formula; symmetry; case; expt.; method; remark; CBM depth below vacuum [eV]
Sb6Se2Te7; C2/m; sheet, 1 layer; -; HSE06; -; 4.31
ordered Hg0.5Zn0.5S(11-20) slab; R3m; 4.0 Å thick film; -; PBE; -; 3.56
thallium iodide; -; (110) film, approximately 15 Å thick, with In on the outermost Tl sites; -; r2SCAN; -; 3.99
RbO3Br(11-20) slab; R3m; 6.1 Å thick film; -; r²SCAN+D3(BJ)-ATM; -; 1.97
Sn3ZnO4; Pmm2; sheet, number of layers: 1; -; LAK; doubtful; 2.43
wurtzite GaP; P63mc; (11-20) surface, 11.6 Å film; GaP (cubic, F-43m): electron affinity 4 eV; PBE; -; 3.89
Sb3Ga3Se6Te2S; -; sheet; -; PBE; doubtful; 4.27
hafnium silicate(010) slab; Cmmm; 6.5 Å thick film; -; BLYP; -; 4.92
Na2ThF6; P-62m; (10-10) surface, 10.4 Å film; -; r2SCAN; -; 1.11
zinc-blende InP; F-43m; (110) surface, 16.6 Å film; electron affinity 4.51 eV ((110) face, photoemission ionisation energy less the band gap); PBEsol; -; 4.21
ordered In0.5Al0.5N(010) slab; Pmc2_1; 17.3 Å thick film; -; PBEsol; -; 4.23
Mg2H2O3; P-3m1; sheet, 2-layer-thick film; -; rev-vdW-DF2; -; 1.48
β-Ge3N4; P63/m; (0001) surface, 7.8 Å film; -; PBE+D3(BJ); -; 5.35
Hf2ZrS4Te2; -; neutral Te-on-Hf antisite in a sheet, 36-atom cell; -; PBE; -; 4.83
rock-salt YN; Fm-3m; (001) surface, 7.3 Å film; -; BLYP; -; 2.13
Hg2MgSeTe2(100) slab; I-4m2; 4.6 Å thick film; -; rSCAN; -; 4.25